DFT results

formula & space group & case & functional & theoretical E$_{gap}$ [eV] & expt. \\
\hline
cubic CaTiO3 & Pm-3m & - & GW (G0W0@LDA) & 3.38 & CaTiO3 (perovskite): band gap 3.5 eV (approximate value) \\
Cu$_{2}$InGaO$_{4}$ & P$\bar{3}$m1 & +2% [0001] uniaxial strain & DFT (LDA) & 0.37 & - \\
ordered In$_{0.75}$Ga$_{0.25}$Se & P3m1 & uniaxially strained by +2.4% along [1$\bar{1}$00], zero transverse strain & HSE06@PBE & 0.72 & - \\
TiZr$_{2}$Se$_{6}$ & Immm & - & DFT-HSE06 & 0.00 & - \\
cubic BaZrO$_{3}$ & - & -0.75% isotropic strain within the (001) plane & HSE06@PBE & 4.97 & unstrained BaZrO3 (Pm-3m): band gap 4.97 eV (powder, 295 K, diffuse reflectance) \\
WHfTe$_{4}$ & P3m1 & - & optB86b-vdW & 0.00 & - \\
Ca$_{2}$LaCP & P4mm & -1.5% isotropic strain within the (001) plane & WC & 0.00 & - \\
In$_{2}$AlAs$_{3}$ & P3m1 & - & HSE06@PBE & 0.90 & - \\